Simulation summary

- Cu4ZrS4 in P-43m: r²SCAN+rVV10 net spin moment 0.0 μB per atom
- NaCaSb₃O₉ in R3̄, no. 148: r2SCAN net spin moment 0.0 μB per atom
- Mg₂Au₃PaO₆ (magnesium gold protactinium oxide) in P6₃/mcm, no. 193: r2SCAN formation energy -2.1 eV/atom
- LiLaSnSb (lithium lanthanum tin antimonide) in P4/nmm, no. 129, (111) surface: PET-MAD (on structures that it relaxed, not DFT) activation energy for dissociative chemisorption of NH₃(g) (ML potential energies and geometries) 0.10 eV, NH₃ dissociation barrier from the adsorbed state, with energies and relaxed structures from a machine-learned interatomic potential 1.17 eV
- Ge knocked out of GaSb at +2% strain: VASP (LDA) recombination barrier 0.461 eV, relaxation volume Ω_rel of the pair -4.72 Å³
- Tl₈Si₃Te₃S₇ in P1, no. 1: r²SCAN+rVV10 calculated Eg (direct) 1.66 eV
- CaHI in P4/nmm: HSE06 calculated bandgap 4.1 eV
- NdPS in Pnma, no. 62: r2SCAN formation energy -1.8 eV/atom
- B3 beryllium selenide: r²SCAN+rVV10 formation energy -0.9 eV/atom
- ScIn₂ intermetallic in I4₁/amd, no. 141, (116) surface: learned potential, on a structure that it relaxed and DFT didn't H adsorption energy from a machine-learned potential (structure relaxed with the same potential) -0.52 eV, N adsorption energy from a machine-learned potential (structure relaxed with the same potential) -1.55 eV, E_ads(H) − E_ads(N) (MLIP relaxation and energies) 1.03 eV
- Mg₃Au intermetallic in P6₃/mmc, no. 194, (112̄3) surface: r2SCAN electron work function 3.7 eV
- BPSe₂S₂ in P1, no. 1: r²SCAN+rVV10 net spin moment 0.0 μB per atom
- K7LiSc8Cl16F16 in Fmm2: r2SCAN net spin moment 0.0 μB per atom
- silver(I) selenate (Ag₂SeO₄) in Fddd, no. 70: r2SCAN volume per atom 15 Å^3/atom; vs experimental value: volume = 14.60 Å³/atom (diffraction)
- F–Si(O)–O–Si–CH3 dimers at +1% strain: PBE strain and steric energy penalty 0.49 eV per dimer
- GaAs subjected to +0.315% strain with Zn impurities at a density of 2×10¹³ cm⁻³: VASP (PBEsol) dopant ionization energy 21.2 meV, r.m.s. radius 4.56 nm, impurity freeze-out temperature 31.4 K
- MgAu₈ intermetallic in C2/m, no. 12: r2SCAN mass per unit volume 16.89 g cm⁻³, energy relative to the most stable decomposition products 22 meV atom⁻¹, E_coh 3.40 eV/atom, total DOS at the Fermi energy 0.28 per eV per atom
- LaNiGe (lanthanum nickel germanide) in P6̄m2, no. 187, (101̄2) surface, no spin: r2SCAN surface energy per unit area 1.2 J m-2
- Na₃ScBr₆ (sodium scandium bromide) in P2₁/c, no. 14: HSE06 calculated bandgap 4.7 eV
- Er₅Pt₃ intermetallic in P6₃/mcm, no. 193, compare: mixture: RPBE (remark: 4f levels left out) V0 (RPBE) 24.03 Å^3/atom, ΔEf (RPBE) -1.022 eV/atom
- K4PbF6 in R-3c, compare: mixture: LDA DFT-LDA atomic volume 17.65 Å^3/atom, LDA-calculated formation enthalpy ΔHf at 0 K -2.741 eV/atom
- SV⁰ in strained 3C-SiC with ε = (−1.4%, +0.4%, +1%): r²SCAN energies of spin-polarised determinants singlet energy relative to the triplet 0.12 eV
- aluminium antimonate (AlSbO₄) in I4₁md, no. 109: r2SCAN hole self-trapping energy 0.32 eV, depth of the hole polaron level 1.44 eV
- C impurity in Al₉Ga₂₇N₃₆: VASP (PBE+U) defect level (VBM = 0) 1.055 eV, capture barrier for holes 0.251 eV, T_peak (DLTS) 488 K
- YGeCl₅ in C2/m, no. 12: r²SCAN+D4 volume per atom 30 Å^3/atom
- LaCuC (lanthanum copper carbide) in P4₂/mmc, no. 131, compare: mixture: PBEsol against the same mixture PBEsol energy relative to the mixture of competing phases 111 meV atom⁻¹
- TlAsO₃(0001) slab in R3̄, no. 148: DD-RSH-CAM, with the vacuum from r²SCAN+rVV10 electron affinity χ calculated with DD-RSH-CAM 1.56 eV, ionisation energy of the most stable surface (DD-RSH-CAM) 5.63 eV
- strontium thioaluminate (SrAl₂S₄) in P4/nbm, no. 125: an estimate of Eu²⁺'s light (r²SCAN+U ΔSCF and a learned potential's force constants) estimated Eu²⁺ Stokes shift 0.12 eV, predicted full width at half maximum of Eu²⁺ emission at room temperature 139 meV
- sodium ferrate(V) (Na₃FeO₄) in C2/m, no. 12: r²SCAN+U (remark: the magnetic order is undecided) highest magnetic moment on any atom 2.84 μB, magnetisation μ0M 0.45 T, absolute spin polarisation at the Fermi level 40 %, E(lowest non-FM order) − E(FM) -0.3 meV per magnetic atom
- Si: silicon with 4 C added, structure afc6fc: our DFT code (PBEsol) net change in energy since the start 2.89 eV
- KMgH₂F in P4/mmm, no. 123: HSE06 calculated bandgap 4.3 eV
- LaAcAl₄ intermetallic in P6/mmm, no. 191: r2SCAN volume per atom 27 Å^3/atom